Computed values

Q: What does PET-OMat-S (machine-learned potential) give for MnBaGe2 [I4/mmm]?
A: The formation energy is -0.2 eV/atom.

Task: estimate the GFN1-xTB (tight binding) result for In4P3As [Amm2] (under uniaxial strain of -1% in the [001] direction).
Answer: energy relative to the unstrained cell 0.315 meV/atom and uniaxial stress, positive in tension -0.384 GPa

Q: What does GGA-PBE give for VAlSr4O8 [C2/m] (remark: doubtful)?
A: The electron effective mass is 1.63 m_e.

Task: estimate the GGA-PBE result for Mg4GeSiO8 [P3m1].
Answer: calculated smallest direct gap 3.756 eV

Measurements on unstrained GaP (sphalerite, F-43m) find a Debye temperature of 446 K.
Q: What does GFN1-xTB (tight binding) give for gallium(III) phosphide (GaP) [F-43m] (lattice parameters set to InP values)?
A: The longitudinal speed of sound in a polycrystal is 4.632 km/s, the transverse speed of sound in a polycrystal is 2.996 km/s and the elastic Debye temperature is 327.7 K.

Q: What does r²SCAN give for Mn2VSi [Fm-3m] (remark: doubtful)?
A: The magnetic moment is 1.2 μB/atom.

Task: estimate the PET-MAD-S 1.6 (machine-learned potential) result for YSc4N5 [I4/m] (remark: without LO-TO splitting).
Answer: highest zone-center phonon 567 cm-1

Task: estimate the LAK result for AlGaIn2Sb4 [P3m1] (remark: doubtful: the cell isn't fully relaxed).
Answer: volume 34 Å³/atom

Q: What does r²SCAN give for ZrNbSrBaO6 [Pmmm]?
A: The volume is 14 Å³/atom.

Q: What does r²SCAN give for Cr4GaInC2 [P-6m2]?
A: The density of states within about 0.2 eV of the Fermi level is 0.805 states/eV per atom.

Q: What does GGA-PBE give for an isolated sheet of SnTaS4 (+2% equibiaxial in-plane strain)?
A: The density of states within about 0.2 eV of the Fermi level is 0.403 states/eV per atom, the energy relative to the unstrained cell is 6.439 meV/atom and the mean in-plane stress, positive in tension is 1.379 N/m.

Task: estimate the MACE-MPA-0 (machine-learned potential) result for AlIn3O6 [R3] ((0001) in-plane biaxial strain of -3.6%, no out-of-plane cell relaxation).
Answer: energy relative to the unstrained cell 46.44 meV/atom and mean in-plane stress, positive in tension -18.99 GPa

Q: What does GGA-PBEsol give for an isolated sheet of In2SeS (uniaxial strain εyy = +2%, y in-plane and ⊥ shortest lattice vector) (remark: without LO-TO splitting)?
A: The highest zone-center phonon is 284 cm-1.

Task: estimate the r²SCAN result for In2Cu [P-3m1].
Answer: density of states within about 0.2 eV of the Fermi level 0.324 states/eV per atom and mean Fermi velocity 11.48 10⁵ m/s

In experiments on MnZn3 (Pm-3m), the volume is 14.38 Å³/atom (diffraction).
Task: estimate the LDA result for MnZn3 [Pm-3m] (remark: not the ground state).
Answer: volume 12 Å³/atom

Task: estimate the GGA-PBEsol result for BiFe2KAs [I4mm] ((100) in-plane biaxial strain of +2.25%, no out-of-plane cell relaxation).
Answer: magnetic moment 0.7 μB/atom

As measured, Ni2La3B2N3 (I4/mmm) has a volume of 14.30 Å³/atom (diffraction).
Q: What does LDA give for Ni2La3B2N3 [I4/mmm]?
A: The volume is 13 Å³/atom.

Task: estimate the PET-OMat-S (machine-learned potential) result for Pd4C [Pm-3m].
Answer: formation energy 0.2 eV/atom

Task: estimate the PET-MAD-S 1.6 (machine-learned potential) result for Mo3Ta2ZrC6 [P2/m] (remark: without LO-TO splitting).
Answer: highest zone-center phonon 677 cm-1

Task: estimate the mBJ result for TiHfPb2O6 [Amm2] (remark: doubtful).
Answer: electron effective mass 1.32 m_e

Task: estimate the PBE+D3(BJ) result for Ga3AlP3As [Cm].
Answer: electron effective mass 0.12 m_e

Task: estimate the GGA-PBEsol result for Ni3Ru3WTi [Pmm2].
Answer: density of states within about 0.2 eV of the Fermi level 0.962 states/eV per atom

When Mo0.25W0.75S2 (alloy, P63/mmc) is measured, the band gap is 2.27 eV (1 layer, 300 K, scanning tunnelling spectroscopy).
Task: estimate the HSE06@PBE result for MoW3S8 [Pmm2] ((010) biaxial strain, ε = -1%).
Answer: calculated band gap 1.3 eV

Task: estimate the GGA-PBE result for B2 TiRu [Pm-3m] (-0.8% biaxial strain in the (110) plane).
Answer: density of states within about 0.2 eV of the Fermi level 0.273 states/eV per atom, mean Fermi velocity 6.414 10⁵ m/s, energy relative to the unstrained cell 2.255 meV/atom and mean in-plane stress, positive in tension -3.093 GPa

Task: estimate the GGA-PBEsol result for InNaS2 [R-3m] ((0001) biaxial strain, ε = +1%).
Answer: lowest optical phonon at the zone centre (negative if imaginary) 119.8 cm⁻¹, mean electronic relative permittivity 6.075 and long-wavelength refractive index (mean over directions) 2.465

Task: estimate the LDA result for SiSSe [P3m1] (lattice parameters set to GeSSe values).
Answer: calculated band gap 0.4 eV

Task: estimate the HSE result for CuAu-ordered AlGaN2 (under uniaxial strain of -2% in the [001] direction).
Answer: calculated smallest direct gap 4.212 eV

Task: estimate the GGA-PBEsol result for WCuO3 [Pm-3m] (lattice parameters set to LiWO3 values) (remark: without LO-TO splitting).
Answer: highest zone-center phonon 670 cm-1

In experiments on unstrained ZnS (F-43m), the volume is 20.51 Å³/atom (diffraction).
Q: What does GGA-PBEsol give for zinc blende ZnS ((001) biaxial strain, ε = -1%)?
A: The volume is 19 Å³/atom.

Experiment gives unstrained MgAu (Pm-3m) a volume of 17.48 Å³/atom (diffraction).
Task: estimate the GGA-PBE result for CsCl-type MgAu (under uniaxial strain of +3.6% in the [001] direction).
Answer: volume 18 Å³/atom

Task: estimate the PBE+D3(BJ) result for NbHf2TaGe4 [Pmmm] ((001) in-plane biaxial strain of +2.4%, no out-of-plane cell relaxation).
Answer: density of states within about 0.2 eV of the Fermi level 0.509 states/eV per atom, energy relative to the unstrained cell 17.41 meV/atom and mean in-plane stress, positive in tension 6.455 GPa

Q: What does GGA-PBE give for zinc silicon nitride (ZnSiN2) [R-3m]?
A: The electron effective mass is 0.42 m_e.